First-principles data

* tetragonal ordered ZnS0.875Se0.125 in P-4m2, Hg substituting for Zn (Hg_Zn) (site 3 of 4), with 12.5% mercury: hybrid DFT (HSE06) calculated largest energy gap near the Fermi level 2.268 eV, calculated energy gap between occupied and unoccupied states 2.268 eV
* monoclinic Ga6AlInAs6Sb2 in Pm: SCAN0 median photon energy hν for optical transitions 5.170 eV
* tetragonal MgLa4Cu in P4/mmm, Au substituting for Mg (Au_Mg), with 11.1% gold: DFT (PBEsol) density of states within about 0.4 eV of the Fermi energy 1.116 states/eV per atom
* W3MoS7Se in Pm, sheet, 2 layers: rev-vdW-DF2 calculated Eg 1.2 eV
* La2Y2Sc2O9 in Cm, Ti substituting for Y (5-fold site), 1 in 4: HISS calculated largest energy gap near the Fermi level 4.115 eV, calculated energy gap between occupied and unoccupied states 1.393 eV, total spin magnetic moment of the cell 1 μB, maximum site-projected spin moment 0.070 μB
* orthorhombic BaCdS2 in Pnma: DFT (PBEsol) formation energy per atom -1.4 eV atom⁻¹
* triclinic MgPb7Se8 in P-1, neutral vacancy on the Se sublattice (V_Se) (site 2 of 4), 32-atom simulation cell: DFT (r2SCAN) calculated largest energy gap near the Fermi level 0.568 eV, calculated energy gap between occupied and unoccupied states 0.568 eV
* DyAgTe2 in P-421m, (001) surface, 4.7 Å film: HISS magnetic moment 1.2 μ_B/atom
* YbFe2Ge2 in I4/mmm, (100) surface, 3.9 Å film: HISS (remark: doubtful: the result may owe much to the strain of another method's geometry) magnetic moment 0.8 μ_B/atom
* trigonal Pb2SnSTe2 in P-3m1: DFT (r2SCAN) a-axis lattice constant 4.453 Å, lattice parameter c 10.88 Å, calculated density 7.290 g/cm^3, average distance from each atom to its closest neighbor 3.100 Å, shortest interatomic distance 3.029 Å
* NiCuF6 in R-3, (11-20) surface, 9.7 Å film: hybrid DFT (HSE06) (remark: doubtful: the run may have ended in a false, metastable or unconverged electronic or spin state) ionization potential (IP) 10.7 eV
* monoclinic Cu2Ti3O8 in C2/m: EV93 (remark: not the ground state; doubtful) calculated largest energy gap near the Fermi level 0.577 eV
* zinc-blende indium phosphide(110) slab, film thickness 10.4 Å: hybrid DFT (HSE06) EA 3.9 eV; vs observed: electron affinity = 4.4 eV ((110) face, derived from the photoelectric threshold)
* cubic RhIn2 in Fm-3m: DFT (LDA) elastic tensor component C44 33.42 GPa, VRH Poisson's ratio 0.373, vL (polycrystal) 4.214 km s⁻¹, speed of sound (shear waves, polycrystal) 1.896 km s⁻¹, Debye temperature (elastic) 234.2 K
* monoclinic Sn3S3Se2Te in Cm, nanosheet, number of layers: 2: HSE12s+SOC calculated Eg 0.3 eV
* tetragonal Tl2SeCl2Br4(101) slab in I4/m, film thickness 11.6 Å: DFT (PBEsol) EA 4.7 eV
* tetragonal PuNi2Si2 in I4/mmm, Zr substituting for Pu (Zr_Pu), 1 of 8 replaced: DFT (PBEsol) density of states within about 0.4 eV of the Fermi energy 1.568 states/eV per atom, spin polarization ratio near the Fermi energy 6.51 %, total spin magnetic moment of the cell 5.8 μB, maximum site-projected spin moment 4.681 μB
* hexagonal Hf3Cr3AsP2 in P-62m: HSE03 density of states within about 0.4 eV of the Fermi energy 0.587 states/eV per atom, mixing enthalpy with respect to P-62m HfCrP and P-62m HfCrAs 35.59 meV/atom
* tetragonal LaCoIn5 in P4/mmm, neutral In-on-Co antisite defect (In_Co), pure-element reservoirs, 28-atom supercell: PET-OMat-S (machine-learned potential) energy of formation 0.8 eV
* monoclinic Hf3TiS4Se4 in Pm, nanosheet, number of layers: 2: rVV10 (remark: doubtful) me* 0.53 m_0
* monoclinic SrAl4O7 (strontium dialuminate) in C2/c, As substituting for O (As_O) (site 1 of 4), 1 of 28 replaced: SCAN+rVV10 calculated largest energy gap near the Fermi level 1.107 eV, calculated energy gap between occupied and unoccupied states 1.058 eV; vs observed: SrAl4O7 (C2/c): optical gap = 5.11 eV (powder, doped with 15% Dy3+, combustion synthesis, UV absorption)
* tetragonal Ba3Mg4La(110) slab in P4/mmm, film thickness 11.7 Å: r²SCAN+D3(BJ)-ATM (remark: doubtful: it includes the strain energy of another functional's geometry) surface formation energy 0.6 J m⁻²
* cubic SrMgRh4 in F-43m: MS2 density of states within about 0.4 eV of the Fermi energy 0.923 states/eV per atom
* Li2CaAg2P2 in R-3m, (10-11) surface, 10.9 Å film: hybrid DFT (HSE06) EA 2.9 eV